Relaxed structures from a DFT study of interstitial Co in Ta3N5 (Cmcm)

They can include metastable forms and reference structures, such as a clean host or a free molecule. Learned potentials proposed many of the starting structures, and made any amorphous part.

A periodic cell (CoN50Ta30, net moment 1 μB), relaxed in DD-RSH-CAM with forces of up to 0.14 eV/Å left:
81
Lattice="0 -10.2616 0 0 0 10.2984 -9.6807 -5.1308 0" pbc="T T T"
Ta -7.774 -11.663 0.601
Ta -3.838 -11.671 0.581
Ta -9.675 -6.488 0.607
Ta -5.803 -6.494 0.606
Ta -1.934 -6.489 0.604
N -0.013 -7.115 0.743
N -5.81 -12.203 0.752
N -7.756 -7.099 0.758
N -3.866 -7.094 0.755
N -1.927 -1.985 0.752
N -9.678 -14.902 1.208
N -7.839 -9.793 1.222
N -3.783 -9.794 1.216
Co -5.808 -9.495 1.195
N -5.81 -4.636 1.201
N -1.953 -4.642 1.205
N -5.812 -7.707 2.502
N -7.749 -12.693 2.556
Ta -7.803 -8.223 2.59
Ta -3.83 -8.225 2.583
Ta -0.005 -8.247 2.57
N -1.913 -7.535 2.565
Ta -5.825 -3.122 2.568
Ta -1.957 -3.114 2.566
N -3.877 -2.429 2.562
N -0.03 -2.405 2.57
N -7.756 -9.775 3.929
N -3.877 -9.776 3.925
N -0.02 -9.768 3.923
N -5.819 -4.658 3.919
N -1.935 -4.637 3.922
N -5.814 -12.254 4.372
N -7.739 -7.091 4.354
N -3.881 -7.093 4.358
N -0.004 -7.104 4.384
N -1.937 -1.971 4.376
Ta -7.748 -11.637 4.528
Ta -3.873 -11.639 4.512
Ta -1.922 -6.481 4.521
Ta -0.013 -1.358 4.526
Ta -5.803 -6.492 4.566
Ta -5.809 -3.73 5.747
Ta -7.752 -8.891 5.751
Ta -3.88 -8.896 5.751
Ta -0.007 -8.874 5.76
Ta -1.933 -3.74 5.767
N -7.752 -13.406 5.902
N -9.665 -8.265 5.896
N -5.806 -8.277 5.909
N -1.95 -8.271 5.911
N -3.875 -3.143 5.891
N -7.729 -10.739 6.355
N -3.874 -10.741 6.353
N -5.8 -5.617 6.357
N -1.926 -5.597 6.356
N -0.001 -0.469 6.357
N -5.811 -12.97 7.708
Ta -7.731 -12.273 7.706
Ta -3.859 -12.276 7.696
N -7.734 -7.825 7.737
N -3.88 -7.823 7.736
N -0.003 -7.815 7.705
Ta -5.805 -7.132 7.718
Ta -1.917 -7.129 7.709
N -1.934 -2.685 7.708
Ta -0.005 -1.998 7.712
N -7.77 -10.742 9.06
N -3.855 -10.742 9.057
N -9.679 -5.603 9.069
N -5.809 -5.618 9.073
N -1.926 -5.601 9.066
N -7.746 -13.403 9.521
N -1.923 -8.273 9.51
N -3.874 -3.137 9.528
N -0.014 -3.142 9.522
Ta -7.797 -8.884 9.62
Ta -3.835 -8.886 9.624
N -5.806 -8.34 9.588
Ta -9.679 -14.01 9.67
Ta -1.947 -3.75 9.667
Ta -5.811 -3.744 9.653

A periodic cell (CoN50Ta30, charge -1), relaxed in DD-RSH-CAM with forces of up to 0.19 eV/Å left:
81
Lattice="0 -10.2616 0 0 0 10.2984 -9.6807 -5.1308 0" pbc="T T T"
Ta -5.813 -6.442 0.495
Ta -7.784 -11.628 0.604
Ta -3.836 -11.624 0.586
Ta -9.679 -6.478 0.612
Ta -1.948 -6.473 0.611
N -7.756 -7.093 0.733
N -3.881 -7.074 0.739
N -0.03 -7.102 0.748
N -5.809 -11.945 0.82
N -1.92 -1.983 0.754
N -7.873 -9.767 1.228
N -3.761 -9.76 1.224
N -0.015 -9.759 1.212
N -1.939 -4.629 1.218
Co -5.817 -9.784 1.314
N -5.839 -4.681 1.364
N -7.771 -12.688 2.55
N -5.822 -7.849 2.463
Ta -5.829 -3.114 2.498
Ta -7.782 -8.222 2.579
Ta -3.875 -8.222 2.575
Ta -0.024 -8.23 2.568
N -1.923 -7.505 2.569
Ta -1.946 -3.096 2.57
N -3.863 -2.415 2.563
N -0.031 -2.366 2.573
N -7.785 -9.763 3.938
N -3.843 -9.761 3.938
N -0.026 -9.755 3.929
N -5.797 -4.623 3.947
N -1.927 -4.627 3.93
N -7.743 -7.071 4.345
N -3.893 -7.067 4.344
N -5.818 -12.199 4.401
N -0.01 -7.095 4.386
N -1.942 -1.966 4.39
Ta -7.741 -11.622 4.535
Ta -3.889 -11.625 4.523
Ta -1.938 -6.472 4.525
Ta -0.012 -1.34 4.527
Ta -5.818 -6.438 4.561
Ta -7.731 -8.874 5.752
Ta -3.897 -8.882 5.75
Ta -0.014 -8.861 5.766
Ta -5.817 -3.717 5.769
Ta -1.931 -3.729 5.766
N -7.755 -13.395 5.91
N -5.811 -8.288 5.914
N -1.952 -8.251 5.92
N -9.672 -8.248 5.915
N -3.868 -3.129 5.906
N -5.832 -5.604 6.339
N -7.74 -10.719 6.361
N -3.888 -10.72 6.364
N -1.934 -5.585 6.363
N -0.011 -0.452 6.364
N -9.674 -12.944 7.723
N -5.806 -12.88 7.684
Ta -7.71 -12.245 7.728
Ta -3.884 -12.245 7.72
N -7.752 -7.8 7.747
N -3.873 -7.785 7.75
Ta -1.918 -7.116 7.72
N -1.945 -2.689 7.722
Ta -0.001 -1.986 7.721
Ta -5.799 -7.098 7.77
N -5.788 -5.547 8.954
N -7.799 -10.729 9.064
N -3.816 -10.719 9.06
N -1.942 -5.584 9.072
N 0 -0.453 9.071
N -1.926 -8.26 9.521
N -0.021 -3.123 9.518
N -7.732 -13.395 9.565
Ta -7.772 -8.868 9.643
Ta -3.863 -8.863 9.646
N -5.815 -8.4 9.584
N -3.89 -3.119 9.565
Ta -0.009 -8.865 9.674
Ta -1.944 -3.735 9.679
Ta -5.816 -3.772 9.795

A periodic cell (CoN50Ta30, charge -1, net moment 2 μB), relaxed in DD-RSH-CAM with forces of up to 0.21 eV/Å left:
81
Lattice="0 -10.2616 0 0 0 10.2984 -9.6807 -5.1308 0" pbc="T T T"
Ta -5.813 -6.448 0.504
Ta -7.788 -11.625 0.595
Ta -3.834 -11.624 0.585
Ta -1.944 -6.473 0.615
Ta -0.004 -1.342 0.612
N -7.761 -7.088 0.731
N -3.877 -7.071 0.731
N -0.032 -7.107 0.748
N -5.811 -11.944 0.82
N -1.918 -1.988 0.751
N -7.926 -9.76 1.227
N -3.714 -9.756 1.218
N -0.014 -9.756 1.211
N -1.943 -4.628 1.215
Co -5.82 -9.764 1.335
N -5.837 -4.68 1.365
N -5.822 -7.818 2.485
Ta -5.828 -3.118 2.503
N -7.768 -12.687 2.551
Ta -7.784 -8.21 2.576
Ta -3.868 -8.209 2.568
Ta -0.022 -8.225 2.565
N -1.917 -7.492 2.572
Ta -1.946 -3.093 2.569
N -3.865 -2.414 2.56
N -0.039 -2.354 2.576
N -7.756 -9.763 3.931
N -3.868 -9.761 3.925
N -0.024 -9.752 3.928
N -1.922 -4.625 3.929
N -5.799 -4.63 3.952
N -5.818 -12.203 4.399
N -7.748 -7.07 4.357
N -3.886 -7.068 4.353
N -0.006 -7.092 4.387
N -1.946 -1.963 4.391
Ta -7.737 -11.624 4.534
Ta -3.891 -11.625 4.522
Ta -1.934 -6.471 4.525
Ta -0.015 -1.338 4.526
Ta -5.815 -6.449 4.569
Ta -7.73 -8.873 5.75
Ta -3.898 -8.879 5.743
Ta -0.015 -8.861 5.763
Ta -5.816 -3.73 5.769
Ta -1.932 -3.729 5.764
N -7.753 -13.396 5.91
N -5.811 -8.291 5.918
N -1.952 -8.252 5.918
N -9.672 -8.248 5.914
N -3.87 -3.131 5.905
N -5.829 -5.61 6.348
N -7.749 -10.719 6.358
N -3.88 -10.719 6.358
N -1.932 -5.583 6.363
N -0.019 -0.45 6.365
N -9.673 -12.941 7.719
N -5.806 -12.869 7.688
Ta -7.707 -12.247 7.722
Ta -3.886 -12.246 7.714
Ta -1.913 -7.114 7.716
N -1.947 -2.687 7.718
Ta -0.009 -1.984 7.717
N -7.756 -7.805 7.755
N -3.868 -7.792 7.754
Ta -5.8 -7.113 7.788
N -5.791 -5.562 8.957
N -7.806 -10.728 9.063
N -3.806 -10.722 9.058
N -9.677 -5.583 9.07
N -1.939 -5.587 9.071
N -1.916 -8.256 9.518
N -0.032 -3.118 9.514
N -7.731 -13.396 9.56
Ta -7.801 -8.868 9.642
Ta -3.837 -8.867 9.636
N -5.815 -8.458 9.607
N -3.892 -3.121 9.559
Ta -0.001 -8.864 9.671
Ta -1.951 -3.738 9.676
Ta -5.817 -3.782 9.792

A periodic cell (CoN50Ta30, charge +3, net moment 2 μB), relaxed in DD-RSH-CAM with forces of up to 0.16 eV/Å left:
81
Lattice="0 -10.2616 0 0 0 10.2984 -9.6807 -5.1308 0" pbc="T T T"
Co -5.807 -10.261 0.003
Ta -9.652 -6.485 0.632
Ta -5.806 -6.502 0.631
Ta -1.955 -6.493 0.637
Ta -7.837 -11.73 0.719
Ta -3.764 -11.735 0.721
N -7.743 -7.158 0.721
N -3.876 -7.156 0.725
N -5.812 -12.212 0.784
N -0.051 -7.11 0.784
N -1.882 -1.974 0.791
N -9.66 -14.91 1.217
N -7.607 -9.81 1.185
N -4.017 -9.816 1.193
N -5.806 -4.648 1.221
N -1.958 -4.649 1.215
N -7.767 -12.711 2.572
Ta -7.727 -8.287 2.569
Ta -3.898 -8.293 2.568
Ta -0.055 -8.285 2.603
N -9.652 -7.592 2.582
N -5.809 -7.552 2.556
N -1.969 -7.597 2.576
Ta -1.892 -3.153 2.605
Ta -5.814 -3.136 2.58
N -3.855 -2.454 2.571
N -7.737 -9.79 3.928
N -3.842 -9.79 3.93
N 0 -9.786 3.943
N -1.927 -4.656 3.941
N -5.809 -4.648 3.939
N -5.808 -12.238 4.365
N -7.739 -7.129 4.377
N -3.884 -7.128 4.382
N -0.009 -7.113 4.38
N -1.934 -1.988 4.382
Ta -7.748 -11.642 4.543
Ta -3.87 -11.643 4.549
Ta -9.672 -6.513 4.528
Ta -5.81 -6.501 4.536
Ta -1.946 -6.509 4.533
Ta -9.668 -14.011 5.772
Ta -7.746 -8.88 5.755
Ta -3.867 -8.876 5.762
Ta -5.808 -3.756 5.768
Ta -1.942 -3.746 5.776
N -7.731 -13.393 5.922
N -5.806 -8.282 5.938
N -1.926 -8.276 5.925
N -3.877 -3.129 5.927
N -0.001 -3.14 5.923
N -7.771 -10.731 6.372
N -3.879 -10.729 6.377
N -5.806 -5.61 6.365
N -1.935 -5.604 6.362
N -0.008 -0.472 6.364
N -5.805 -12.968 7.749
N -9.646 -12.923 7.729
Ta -7.717 -12.224 7.739
Ta -3.888 -12.235 7.734
N -7.76 -7.805 7.735
N -3.848 -7.809 7.731
Ta -5.806 -7.123 7.724
Ta -1.876 -7.104 7.701
N -1.963 -2.667 7.722
Ta -0.039 -1.975 7.699
N -7.595 -10.709 9.112
N -4.007 -10.706 9.12
N -9.659 -5.61 9.089
N -5.808 -5.611 9.084
N -1.957 -5.61 9.088
N -5.803 -8.309 9.521
N -1.883 -8.279 9.52
N -0.052 -3.155 9.513
N -7.74 -13.368 9.58
Ta -7.851 -8.794 9.587
Ta -3.777 -8.783 9.581
N -3.872 -3.1 9.582
Ta -9.659 -14.028 9.667
Ta -5.814 -3.757 9.674
Ta -1.962 -3.773 9.671

A periodic cell (CoN50Ta30, charge +2, net moment 3 μB), relaxed in HSE06 with forces of up to 0.14 eV/Å left:
81
Lattice="0 -10.2616 0 0 0 10.2984 -9.6807 -5.1308 0" pbc="T T T"
Ta -7.758 -11.649 0.571
Ta -3.858 -11.647 0.567
Ta -5.808 -6.494 0.582
Ta -1.925 -6.489 0.577
Ta -0.013 -1.356 0.58
N -7.752 -7.105 0.744
N -3.873 -7.105 0.74
N -0.006 -7.09 0.736
N -1.939 -1.964 0.736
N -5.811 -12.172 0.802
N -7.534 -9.776 1.225
N -4.091 -9.777 1.225
N -0.018 -9.769 1.18
N -5.811 -4.635 1.17
N -1.93 -4.64 1.181
N -7.758 -12.724 2.543
Co -5.811 -10.207 2.533
Ta -0.003 -8.253 2.547
N -1.93 -7.563 2.546
Ta -5.822 -3.148 2.543
Ta -1.961 -3.125 2.546
N -3.868 -2.459 2.547
N -0.018 -2.423 2.545
Ta -7.792 -8.163 2.55
Ta -3.852 -8.164 2.551
N -5.813 -7.532 2.551
N -7.54 -9.778 3.859
N -4.08 -9.778 3.86
N -0.01 -9.77 3.912
N -5.806 -4.636 3.926
N -1.925 -4.641 3.912
N -5.811 -12.175 4.29
N -7.753 -7.107 4.349
N -3.871 -7.105 4.354
N -0.003 -7.091 4.356
N -1.94 -1.964 4.356
Ta -7.756 -11.639 4.518
Ta -3.861 -11.641 4.521
Ta -5.809 -6.5 4.509
Ta -1.923 -6.485 4.517
Ta -0.016 -1.355 4.516
Ta -0.002 -8.88 5.743
Ta -5.81 -3.763 5.748
Ta -1.934 -3.75 5.742
Ta -7.74 -8.867 5.753
Ta -3.879 -8.867 5.751
N -7.733 -13.38 5.875
N -9.673 -8.28 5.878
N -1.94 -8.282 5.88
N -5.807 -8.241 5.883
N -3.88 -3.118 5.877
N -7.795 -10.721 6.324
N -3.823 -10.72 6.327
N -9.669 -5.603 6.341
N -1.953 -5.604 6.342
N -5.814 -5.589 6.352
N -9.678 -12.951 7.695
N -5.806 -12.915 7.7
Ta -7.739 -12.247 7.694
Ta -3.856 -12.245 7.694
N -7.737 -7.848 7.689
N -3.878 -7.846 7.691
Ta -9.677 -7.136 7.696
Ta -5.8 -7.13 7.689
Ta -1.922 -7.137 7.696
N -1.934 -2.69 7.695
N -9.665 -5.604 9.046
N -5.81 -5.59 9.042
N -1.948 -5.604 9.046
N -7.798 -10.723 9.062
N -3.817 -10.72 9.063
N -7.736 -13.378 9.519
N -9.673 -8.277 9.513
N -1.944 -8.279 9.512
N -5.811 -8.246 9.505
N -3.88 -3.117 9.519
Ta -7.74 -8.874 9.649
Ta -3.888 -8.87 9.65
Ta -0.009 -8.882 9.647
Ta -5.81 -3.761 9.635
Ta -1.934 -3.752 9.649

A periodic cell (CoN50Ta30, charge +4, net moment 1 μB), relaxed in DD-RSH-CAM with forces of up to 0.17 eV/Å left:
81
Lattice="0 -10.2616 0 0 0 10.2984 -9.6807 -5.1308 0" pbc="T T T"
Ta -9.663 -6.487 0.636
Ta -1.958 -6.489 0.64
Ta -3.786 -11.741 0.721
N -7.743 -7.201 0.725
N -3.876 -7.159 0.716
Ta -5.791 -6.499 0.652
N -5.795 -12.167 0.752
Ta -7.819 -11.828 0.793
N -0.055 -7.1 0.798
N -1.89 -1.959 0.794
N -7.457 -9.881 1.123
N -9.66 -14.911 1.213
N -4.197 -9.812 1.155
N -5.81 -4.63 1.204
N -1.966 -4.646 1.213
N -7.754 -12.731 2.585
Ta -7.728 -8.282 2.601
Ta -3.921 -8.305 2.571
Ta -0.089 -8.297 2.612
N -9.648 -7.606 2.577
N -1.986 -7.634 2.571
N -5.816 -7.535 2.563
Ta -5.783 -3.156 2.616
Ta -1.892 -3.158 2.608
N -3.857 -2.462 2.571
N -7.744 -9.804 3.912
N -3.844 -9.794 3.925
N -0.005 -9.79 3.944
N -1.929 -4.658 3.943
N -5.789 -4.649 3.938
N -5.81 -12.245 4.381
N -7.738 -7.145 4.363
N -3.883 -7.13 4.374
N -0.007 -7.116 4.375
N -1.933 -1.987 4.379
Ta -5.796 -6.51 4.533
Ta -1.946 -6.508 4.54
Ta -0.002 -1.383 4.536
Ta -7.747 -11.651 4.566
Ta -3.862 -11.639 4.558
Ta -7.742 -8.869 5.745
Ta -3.858 -8.882 5.744
Ta -0.002 -8.88 5.763
Ta -5.795 -3.753 5.772
Ta -1.943 -3.749 5.768
N -7.734 -13.382 5.94
N -9.68 -8.27 5.927
N -5.802 -8.278 5.925
N -1.926 -8.276 5.928
N -3.878 -3.13 5.932
N -7.75 -10.72 6.4
N -3.852 -10.727 6.379
N -5.804 -5.613 6.366
N -1.938 -5.603 6.36
N -0.013 -0.469 6.359
N -5.806 -12.991 7.739
N -9.641 -12.909 7.735
Ta -7.709 -12.249 7.704
Ta -3.899 -12.221 7.727
N -7.75 -7.796 7.723
N -3.851 -7.79 7.733
Ta -5.776 -7.105 7.691
Ta -1.872 -7.098 7.701
N -1.976 -2.638 7.726
Ta -0.068 -1.964 7.688
N -4.179 -10.706 9.148
N -9.65 -5.605 9.091
N -5.809 -5.626 9.101
N -1.95 -5.612 9.093
N -7.434 -10.633 9.156
Ta -7.83 -8.689 9.537
N -1.889 -8.303 9.518
N -0.057 -3.148 9.504
N -7.738 -13.311 9.586
Ta -3.792 -8.775 9.572
N -5.794 -8.349 9.551
N -3.873 -3.093 9.584
Ta -9.668 -14.028 9.665
Ta -5.799 -3.758 9.653
Ta -1.964 -3.771 9.67
Co -5.816 -10.258 10.294

A periodic cell (CoN50Ta30, charge +4, net moment 5 μB), relaxed in DD-RSH-CAM with forces of up to 0.16 eV/Å left:
81
Lattice="0 -10.2616 0 0 0 10.2984 -9.6807 -5.1308 0" pbc="T T T"
Ta -9.653 -6.482 0.636
Ta -5.795 -6.504 0.637
Ta -1.959 -6.486 0.64
Ta -3.749 -11.743 0.725
N -7.742 -7.198 0.718
N -3.874 -7.173 0.71
N -5.8 -12.187 0.759
Ta -7.847 -11.824 0.787
N -0.067 -7.107 0.796
N -1.873 -1.97 0.796
N -7.54 -9.876 1.143
N -9.656 -14.909 1.214
N -4.107 -9.803 1.165
N -5.805 -4.641 1.214
N -1.967 -4.646 1.214
N -7.761 -12.728 2.583
Ta -7.732 -8.279 2.602
Ta -3.915 -8.301 2.575
Ta -0.091 -8.299 2.619
N -9.649 -7.599 2.581
N -1.982 -7.62 2.577
N -5.814 -7.54 2.557
Ta -5.787 -3.154 2.603
Ta -1.886 -3.16 2.613
N -3.855 -2.457 2.564
N -7.74 -9.8 3.913
N -3.86 -9.795 3.929
N -0.01 -9.79 3.946
N -1.923 -4.659 3.942
N -5.792 -4.649 3.939
N -5.812 -12.244 4.375
N -7.737 -7.141 4.362
N -3.883 -7.127 4.382
N -0.006 -7.116 4.378
N -1.935 -1.986 4.379
Ta -5.795 -6.507 4.535
Ta -1.945 -6.509 4.541
Ta -0.004 -1.384 4.534
Ta -7.745 -11.653 4.563
Ta -3.871 -11.644 4.562
Ta -7.741 -8.868 5.745
Ta -3.866 -8.876 5.742
Ta -0.003 -8.877 5.767
Ta -5.794 -3.754 5.772
Ta -1.943 -3.748 5.767
N -7.733 -13.38 5.94
N -5.805 -8.277 5.93
N -1.928 -8.275 5.927
N -3.878 -3.132 5.926
N 0.001 -3.139 5.923
N -7.747 -10.721 6.393
N -3.867 -10.725 6.377
N -5.809 -5.611 6.367
N -1.931 -5.601 6.361
N -0.017 -0.467 6.359
N -5.806 -12.984 7.746
N -9.642 -12.913 7.73
Ta -7.712 -12.244 7.703
Ta -3.894 -12.224 7.725
N -7.757 -7.801 7.724
N -3.848 -7.796 7.739
Ta -5.779 -7.107 7.705
Ta -1.867 -7.094 7.696
N -1.974 -2.651 7.719
Ta -0.072 -1.964 7.682
N -4.097 -10.717 9.14
N -7.528 -10.643 9.146
N -9.647 -5.609 9.088
N -5.806 -5.616 9.091
N -1.952 -5.612 9.092
Ta -7.855 -8.699 9.533
N -5.797 -8.333 9.543
N -1.873 -8.294 9.515
N -0.067 -3.141 9.504
N -7.739 -13.32 9.59
Ta -3.757 -8.774 9.571
N -3.87 -3.083 9.59
Ta -9.659 -14.034 9.662
Ta -5.802 -3.754 9.668
Ta -1.964 -3.773 9.671
Co -5.811 -10.263 10.296

A periodic cell (CoN50Ta30, charge +3), relaxed in DD-RSH-CAM with forces of up to 0.18 eV/Å left:
81
Lattice="0 -10.2616 0 0 0 10.2984 -9.6807 -5.1308 0" pbc="T T T"
Co -5.807 -10.259 0.004
Ta -9.647 -6.489 0.631
Ta -1.96 -6.491 0.637
Ta -7.821 -11.74 0.729
Ta -3.783 -11.738 0.719
N -7.737 -7.166 0.718
N -3.88 -7.162 0.714
Ta -5.803 -6.486 0.656
N -5.807 -12.133 0.753
N -0.047 -7.088 0.787
N -1.884 -1.96 0.792
N -9.659 -14.909 1.214
N -7.43 -9.812 1.156
N -4.189 -9.812 1.157
N -5.807 -4.62 1.209
N -1.967 -4.647 1.215
N -7.754 -12.722 2.571
Ta -7.719 -8.294 2.575
Ta -3.912 -8.297 2.568
Ta -0.056 -8.285 2.601
N -9.644 -7.613 2.573
N -1.975 -7.623 2.566
N -5.809 -7.526 2.562
Ta -1.895 -3.152 2.605
Ta -5.812 -3.141 2.619
N -3.861 -2.454 2.571
N -9.675 -14.917 3.943
N -7.77 -9.795 3.925
N -3.841 -9.794 3.926
N -1.932 -4.657 3.944
N -5.801 -4.646 3.939
N -5.81 -12.237 4.383
N -7.734 -7.133 4.369
N -3.882 -7.133 4.372
N -0.011 -7.115 4.374
N -1.93 -1.986 4.378
Ta -9.669 -6.512 4.533
Ta -5.805 -6.511 4.533
Ta -1.946 -6.509 4.538
Ta -7.757 -11.641 4.558
Ta -3.861 -11.64 4.556
Ta -7.754 -8.882 5.747
Ta -3.859 -8.881 5.746
Ta -9.669 -14.012 5.766
Ta -5.81 -3.748 5.77
Ta -1.946 -3.748 5.771
N -7.733 -13.388 5.933
N -5.805 -8.284 5.921
N -1.925 -8.275 5.931
N -3.88 -3.126 5.935
N -0.004 -3.143 5.927
N -7.772 -10.727 6.379
N -3.848 -10.726 6.379
N -5.814 -5.613 6.366
N -1.94 -5.604 6.361
N -0.003 -0.472 6.36
N -5.806 -12.994 7.742
N -9.64 -12.898 7.739
Ta -7.704 -12.223 7.735
Ta -3.896 -12.227 7.729
N -7.754 -7.804 7.734
N -3.862 -7.798 7.734
Ta -5.803 -7.117 7.685
Ta -1.878 -7.105 7.704
N -1.971 -2.646 7.731
Ta -0.041 -1.976 7.698
N -7.428 -10.708 9.149
N -4.181 -10.708 9.149
N -9.648 -5.611 9.088
N -5.809 -5.638 9.096
N -1.956 -5.61 9.09
N -1.886 -8.301 9.518
N -0.05 -3.166 9.513
N -7.734 -13.358 9.591
Ta -7.832 -8.781 9.583
Ta -3.793 -8.78 9.574
N -5.808 -8.385 9.554
Ta -5.812 -3.774 9.649
N -3.878 -3.093 9.587
Ta -9.654 -14.03 9.667
Ta -1.969 -3.769 9.673
